Simulation summary

gamma-vanadium dihydride (Fm-3m) was studied in r²SCAN, where its near-Fermi-level density of states (DOS, window half-width ≈ 0.2 eV) equals 0.460 states/eV per atom, its mean carrier speed at the Fermi energy equals 3.539 10⁵ m/s, its orientationally averaged unscreened plasma frequency equals 5.147 eV and its mean ρ0 × λ over crystal directions equals 7.080 10⁻¹⁶ Ω m².

Within LDA, A15 trichromium silicide is found to have a near-Fermi-level density of states (DOS, window half-width ≈ 0.2 eV) of 0.664 states/eV per atom.

Within optB88-vdW, rutile osmium dioxide is found to have a near-Fermi-level density of states (DOS, window half-width ≈ 0.2 eV) of 0.494 states/eV per atom.

Within r²SCAN, TaNbMo2 (Cmm2) is found to have a near-Fermi-level density of states (DOS, window half-width ≈ 0.2 eV) of 0.659 states/eV per atom, a mean carrier speed at the Fermi energy of 6.071 10⁵ m/s, a VRH shear modulus G of 79.85 GPa, an aggregate Young's modulus Y (VRH) of 214.3 GPa, an orientationally averaged unscreened plasma frequency of 7.189 eV and a mean ρ0 × λ over crystal directions of 7.315 10⁻¹⁶ Ω m².

Within r²SCAN, AuCu3-type YSn3 is found to have a near-Fermi-level density of states (DOS, window half-width ≈ 0.2 eV) of 0.521 states/eV per atom and a mean carrier speed at the Fermi energy of 7.778 10⁵ m/s.

fcc calcium (Fm-3m) (biaxially strained by -1% in the (111) plane) was studied in PBE+D4, where its near-Fermi-level density of states (DOS, window half-width ≈ 0.2 eV) equals 1.285 states/eV per atom, its mean carrier speed at the Fermi energy equals 3.729 10⁵ m/s, its orientationally averaged unscreened plasma frequency equals 4.064 eV, its ħω_p,ab equals 4.072 eV, its c-axis unscreened plasma energy equals 4.048 eV and its mean ρ0 × λ over crystal directions equals 12.37 10⁻¹⁶ Ω m².

Pt7Cu (Fm-3m) was studied in GGA-PBEsol, where its near-Fermi-level density of states (DOS, window half-width ≈ 0.2 eV) equals 1.173 states/eV per atom.

hexagonal niobium diboride (uniaxially strained by -1% along [0001]) was studied in LDA, where its near-Fermi-level density of states (DOS, window half-width ≈ 0.2 eV) equals 0.325 states/eV per atom and its mean carrier speed at the Fermi energy equals 8.345 10⁵ m/s.

Within GGA-PBE, Nb2AlC (P63/mmc) (on the lattice of Nb2SC) is found to have a near-Fermi-level density of states (DOS, window half-width ≈ 0.2 eV) of 0.347 states/eV per atom.

RuIrAgMo (P3m1) was studied in GGA-PBEsol, where its near-Fermi-level density of states (DOS, window half-width ≈ 0.2 eV) equals 0.755 states/eV per atom, its mean carrier speed at the Fermi energy equals 4.755 10⁵ m/s, its VRH shear modulus G equals 94.35 GPa, its aggregate Young's modulus Y (VRH) equals 251.3 GPa, its elastic tensor component C11 equals 435.9 GPa and its elastic tensor component C12 equals 221.7 GPa.

Within GGA-PBEsol, LaZn (Pm-3m) is found to have a near-Fermi-level density of states (DOS, window half-width ≈ 0.2 eV) of 1.012 states/eV per atom, a mean carrier speed at the Fermi energy of 4.261 10⁵ m/s, a VRH shear modulus G of 26.93 GPa, an aggregate Young's modulus Y (VRH) of 69.15 GPa, an elastic tensor component C11 of 73.71 GPa and an elastic tensor component C12 of 43.17 GPa.

Within GGA-PBE, Au (Fm-3m) is found to have a near-Fermi-level density of states (DOS, window half-width ≈ 0.2 eV) of 0.291 states/eV per atom, a mean carrier speed at the Fermi energy of 13.29 10⁵ m/s, a VRH shear modulus G of 19.11 GPa, an aggregate Young's modulus Y (VRH) of 54.86 GPa, an elastic tensor component C11 of 156.2 GPa and an elastic tensor component C12 of 134.0 GPa. When Au (Fm-3m) is measured, the shear modulus is 28.5 GPa (fcc), the Young's modulus is 79 GPa, the C11 is 186 GPa (fcc, single crystal, 298 K) and the C12 is 157 GPa (single crystal, 298 K, adiabatic).

α-hafnium (applied [1-100]–[11-20] shear of +4.5%) was studied in r²SCAN, where its near-Fermi-level density of states (DOS, window half-width ≈ 0.2 eV) equals 0.713 states/eV per atom, its orientationally averaged unscreened plasma frequency equals 4.260 eV, its mean ρ0 × λ over crystal directions equals 13.90 10⁻¹⁶ Ω m², its strain energy per atom equals 8.857 meV/atom and its τ_shear equals 2.763 GPa.

Within GGA-PBEsol, YGa2 (P6/mmm) (biaxially strained by +3.6% in the (0001) plane) is found to have a near-Fermi-level density of states (DOS, window half-width ≈ 0.2 eV) of 0.441 states/eV per atom, a mean carrier speed at the Fermi energy of 6.311 10⁵ m/s, an orientationally averaged unscreened plasma frequency of 4.905 eV, a ħω_p,ab of 4.689 eV, a c-axis unscreened plasma energy of 5.313 eV and a mean ρ0 × λ over crystal directions of 13.65 10⁻¹⁶ Ω m².

Within GGA-PBEsol, Hf2TiZrN4 (I-4m2) (on the lattice of Hf2TiNbN4) is found to have a near-Fermi-level density of states (DOS, window half-width ≈ 0.2 eV) of 0.336 states/eV per atom.

Within GGA-PBE, ZrTa2C3 (P-3m1) is found to have a near-Fermi-level density of states (DOS, window half-width ≈ 0.2 eV) of 0.288 states/eV per atom.